Calculated properties

Task: estimate the MACE-MPA-0 (machine-learned potential) result for LaAu2Cd2 (Fmmm, no. 69).
Answer: maximum zone-centre vibrational frequency of the computational cell 153.3 cm^-1

Q: What does DFT-LDA give for Hf5S (C2/m, no. 12) (remark: doubtful: it includes the strain energy of another functional's geometry)?
A: The formation energy is -0.32 eV per atom.

Q: What does vdW-DF-cx give for Ca2Pd2Mg (Immm)?
A: The cell volume per atom is 22.2 Å³ per atom.

Task: estimate the GGA-PBEsol result for Zn5S4Se (Imm2, no. 44).
Answer: bulk modulus B_0 76 GPa

Q: What does GGA-PBEsol give for MgCN2 (C2/m, no. 12) (remark: doubtful: it relaxed to a cell whose proportions differ from the given one's by over 8%)?
A: The bulk modulus B_0 is 102 GPa.

Task: estimate the B3LYP result for RbFeF6 (R-3m, no. 166).
Answer: Hill shear modulus 5.89 GPa, aggregate Young's modulus Y (VRH) 15.42 GPa, C11 23.04 GPa, C12 10.38 GPa, C13 6.84 GPa and C33 26.32 GPa

Q: What does r2SCAN+SOC give for Al5P3BiSb (R3m, no. 160)?
A: The electronic density of states near the Fermi level (within about 0.2 eV) is 0.069 states/eV per atom.

Q: What does GGA-PBEsol give for zincblende HgTe (+2% uniaxial deformation along [111]) (remark: without LO-TO splitting)?
A: The ω_max(Γ) is 108 cm^-1.
Experiment gives HgTe (zinc blende, F-43m) a highest zone-centre phonon of 116 cm⁻¹ (film, 1.5 K, resonant Raman scattering).